DFT results

Compound  Space group  System  Method  Remark  Result  measured
Sb2SeTe2  R3m  freestanding sheet, 3 layers  PBE+D3(BJ)  doubtful  valence band maximum below the vacuum level 4.21 eV  -
ordered SnSe0.25S1.75  P3m1  -  PBE+D3  -  atomic volume 23.8 Å³/atom  -
CuPt-ordered InP0.5As0.5(11-20) surface  -  4.2 Å film  rSCAN  doubtful: it includes the strain energy of another functional's geometry  surface energy γ 0.51 J/m2  -
disilicon dinitride oxide (Si2N2O)  -  film with its surfaces parallel to the (110) planes, about 9 Å thick, with P for the outermost N  GGA-PBEsol  -  electron affinity χ 3.90 eV  -
Zr3PtS4Te4  Pm  point defect V(S)[0] (site 3 of 4), 24-atom cell, from the pure elements  r2SCAN+D3(BJ)  -  formation energy E_f 4.16 eV  -
indium monotelluride (InTe)  -  film with its surfaces parallel to the (110) planes, about 13 Å thick, with Ga for the outermost In  GGA-PBEsol  -  average nearest-neighbor distance 2.950 Å; height difference Δz between the highest and lowest atoms 10.72 Å; dNN between a substituted site and the rest of the film 2.925 Å  -
SrHg  Pm-3m  In substituting for Hg, 1 in 16  GGA-PBEsol  -  N(E) within ~0.4 eV of EF 0.668 states/eV per atom  -
hafnium silicate (HfSiO4)  F-43m  (110) facet, 5.8 Å film  GGA-PBE  -  valence band maximum below the vacuum level 7.69 eV  -
Al2CoNi  P4/mmm  -  SevenNet-l3i5 (machine-learned potential)  -  atomic volume 11.9 Å³/atom  -
fergusonite yttrium niobate  -  -  MACE-MPA-0 (machine-learned potential)  -  atomic volume 12.9 Å³/atom  volume = 12.36 Å³/atom (diffraction)
indium antimonide (InSb)  -  film with its surfaces parallel to the (100) planes, about 14 Å thick, with Bi for the outermost Sb  GGA-PBEsol  -  vacuum work function 4.25 eV  -
ordered AlAs0.25P0.75  P-43m  -  GGA-PBEsol  -  HV (empirical estimate) 6.669 GPa; longitudinal acoustic velocity (polycrystalline average) 7.228 km/s; transverse wave speed cT in a polycrystalline solid 4.030 km/s; Debye temperature from elastic constants 483.9 K  -
TiSi2-type titanium digermanide(100) surface  -  11.2 Å film  GGA-PBEsol  -  average nearest-neighbor distance 2.568 Å; slab thickness between the outermost nuclei 10.06 Å; smallest interatomic separation 2.522 Å  -
TaNbN2  Imm2  (100) surface, 4.4 Å film  GGA-PBEsol  -  average nearest-neighbor distance 2.091 Å; slab thickness between the outermost nuclei 2.798 Å; smallest interatomic separation 2.032 Å  -
Ga3Al2P2As3  Cm  -  PBE0  -  calculated energy gap 2.58 eV  -
HfScW2V2  Imm2  -  r²SCAN  -  density ρ 11.10 g/cm^3; average nearest-neighbor distance 2.776 Å; lattice parameter along the a axis 5.287 Å; b lattice parameter 5.302 Å; unit cell dimension c 7.400 Å; average nearest-neighbor distance around V (CN = 6) 2.638 Å  -
Hg2ZnTe3  C2  point defect Ag(Hg), 1 in 8  GGA-PBEsol  -  substitution energy 0.43 eV  -
Sc2TaNbO8  Immm  -  SevenNet-0 (machine-learned potential)  -  formation energy -3.10 eV/atom  -
CuZn(11-20) surface  R-3m  7.9 Å film  GGA-PBE  doubtful  N(E) within ~0.2 eV of EF 0.293 states/eV per atom  -
ordered InTe0.5Se0.5  Pmn21  point defect Se(Te)[0] (site 1 of 2), 32-atom cell, from the pure elements  rev-vdW-DF2  -  formation energy E_f -0.36 eV  -
Na2Zn2O3  P43212  N substituting for O (4-fold site), 1 in 12  r²SCAN  -  net spin magnetization integrated over the cell 1 μ_B  -
thortveitite-type indium disilicate(110) surface  -  15.6 Å film  rVV10  doubtful: it includes the strain energy of another functional's geometry  surface energy γ 1.00 J/m2  -
wurtzite zinc sulfide(11-20) surface  P63mc  3.8 Å film  PBEsol+D3(BJ)  -  valence band maximum below the vacuum level 6.31 eV  ZnS (phase not stated): ionisation energy = 7.6 eV
MnFe2  Fmmm  -  MEAM (force field)  -  atomic volume 11.9 Å³/atom  -
wurtzite BeTe  P63mc  Bi substituting for Te, 1 in 18  RPBE  doubtful: it includes the strain energy of another functional's geometry  substitution energy 2.40 eV  -
MgSnZn6O8  Cm  -  GGA-PBEsol  -  N(E) within ~0.4 eV of EF 0.038 states/eV per atom  -
MgZn2O3(100) surface  C2/m  13.4 Å film  DFT-LDA  -  calculated direct band gap 0.626 eV  MgZn2O3 (alloy, P63mc): band gap = 3.99 eV (film, optical transmission)
MgSc2Ga2  P4/mbm  -  MACE-MPA-0 (machine-learned potential)  -  atomic volume 20.1 Å³/atom  volume = 20.07 Å³/atom (293 K, diffraction)
GaNbS2Se2  Pm  point defect V(Ga)[0], 24-atom cell, from the pure elements  PBE+D3(BJ)  -  formation energy E_f 2.31 eV  -
NbMoS3Se  -  point defect Cl(S) (site 1 of 3) in a sheet, 16.7% Cl  WC  -  vacuum work function 5.54 eV  -
Mg2ZnSi2(001) surface  P2/c  13.3 Å film  PET-OMAD-S (machine-learned potential)  -  surface energy γ 0.83 J/m2  -
K2BiNbO6  Fm-3m  point defect W(Bi), 1 in 4  RPBE  doubtful: it includes the strain energy of another functional's geometry  substitution energy -8.45 eV  -